DFT results

CrScAsO₆ (space group Cc, no. 9) by r2SCAN+U => crystallographic density Dx 4.78 g/cc, formation energy ΔEcp relative to the most competing phases 62 meV atom⁻¹
sarcopside-type Fe₃P₂O₈ by r2SCAN+U (remark: without LO-TO splitting) => top zone-centre optical mode 1135 1/cm
bixbyite In₂O₃ by DFT (r2SCAN) => mean atomic volume 13.1 Å3/atom [experiment: volume 12.94 Å³/atom (diffraction)]
RhLi₄H₄ (space group I4/m, no. 87) by DFT (r2SCAN) => crystallographic density Dx 2.81 g/cc, formation energy ΔEcp relative to the most competing phases -14 meV atom⁻¹, energy of cohesion 2.80 eV atom⁻¹, density of states at the Fermi level 0.13 per eV per atom [experiment: density 2.707 g/cm³ (tetragonal, single crystal, single-crystal X-ray diffraction)]
tetragonal W₅Si₃ by r2SCAN, from the Fermi surface => ⟨ħω_p⟩ 3.63 eV
FeSi2 (space group Cmce), temperature: 600, doping: 19 by r2SCAN with spin-orbit coupling => electron conductivity effective mass at 600 K and a carrier concentration of 10¹⁹ cm⁻³ 4.44 m_0, power factor S²σ at optimal electron doping at 600 K for a relaxation time of 10 fs 31.1 μW/(cm K²), maximum n-type power factor along the best axis at 600 K (τ = 10 fs) 45.7 μW/(cm K²), transport effective mass at a hole density of 10¹⁹ cm⁻³ and 600 K 1.06 m_0, maximum p-type power factor at 600 K (τ = 10 fs) 22.1 μW/(cm K²), peak thermoelectric power factor (PF) for holes along the most favourable axis at 600 K with a constant relaxation time of 10 fs 30.1 μW/(cm K²)
Nd2(CN2)NCl (space group Cmmm), (201) surface by r2SCAN+rVV10 (remark: 4f levels left out) => ionization energy 4.23 eV
GaSiS₃ (space group P3̄1m, no. 162) by r2SCAN+rVV10 => highest directional κL at room temperature (r2SCAN+vdW) 4.4 W m-1 K-1
Al₂Ga₂Sb₂O₉ (space group Pbam, no. 55) by r2SCAN+U => computed smallest direct gap 3.32 eV
Ti3Co2Ga3 (space group P-62m) by DFT (r2SCAN) => bulk modulus B0 145 GPa
TbHBr₂ (space group P6₃/mmc, no. 194) by DFT (r2SCAN) => crystallographic density Dx 5.69 g/cc, formation energy ΔEcp relative to the most competing phases -52 meV atom⁻¹
Cd2ZnTe3 (space group Cc), temperature: 900, bands: hse06, carriers: holes, doping: 19 by r2SCAN's bands fitted to HSE06's (without spin-orbit coupling) => HSE06 energy gap Eg of the underlying band structure 1.76 eV
orthorhombic Bi₂Se₃ (space group Pnma, no. 62) by derived from AMSET without the carriers' screening of phonons (r2SCAN's bands fitted to HSE06's, with spin-orbit coupling), and from the phonons' Boltzmann equation (r2SCAN+rVV10) => ZT_max (p-type, T = 900 K, κph scaled from 300 K) 1.015
Rb2LaNb2O7 (space group Cmcm) by r2SCAN, from the optical spectrum => Drude plasma energy ħω_p 2.38 eV
Ag₂NdSi₂ (space group I4/mmm, no. 139) by DFT (r2SCAN) => product λ⟨ω²⟩ of EPC constant and mean square phonon frequency 121.9 meV², r2SCAN logarithmically averaged phonon energy ħω_log, with the spin-orbit coupling correction if any 17.7 meV
Nb₂AcCsO₇ (space group P4/mmm, no. 123) by DD-r2SCANH with spin-orbit coupling => computed band-gap energy 4.03 eV
wurtzite-derived Mg₂SbN₃ by an optimally tuned hybrid (PBE-based) => tuned short-range exact-exchange mixing parameter 23.9 %, spatial spread of the Wannier orbital on which the hybrid functional is tuned 1.49 Å²
AlZnAsSe (space group R3m, no. 160) by hybrid DFT (HSE06) => formation energy from the elements -0.74 eV atom⁻¹
Pt₃Se₄ (space group R3̄m, no. 166) by r2SCAN+D4 => crystallographic density Dx 10.63 g/cc, formation energy ΔEcp relative to the most competing phases 26 meV atom⁻¹, density of states at the Fermi level 0.31 per eV per atom
SrB₂S₄ (space group P2₁/c, no. 14) by DFT (r2SCAN) => formation energy from the elements -1.10 eV atom⁻¹
HgMgGe₂P₄ (space group I4̄, no. 82) by r2SCANh => computed smallest direct gap 1.87 eV, computed SOC-corrected band gap 1.86 eV, crystallographic density Dx 4.66 g/cc, formation energy ΔEcp relative to the most competing phases 35 meV atom⁻¹
Nb₂Sr₂BaO₈ (space group R3̄m, no. 166) by hybrid DFT (HSE06) => net magnetization 0.00 Bohr magnetons per atom
Bi₆TiO₁₆P₂ (space group C2, no. 5) by DD-RSH-CAM with spin-orbit coupling => computed bandgap difference (lowest direct − fundamental, DD-RSH-CAM) 0.00 eV
Pb₂IClF₂ (113) surface (space group P4mm, no. 99) by r2SCAN+rVV10 => E_surf 0.37 J/m^2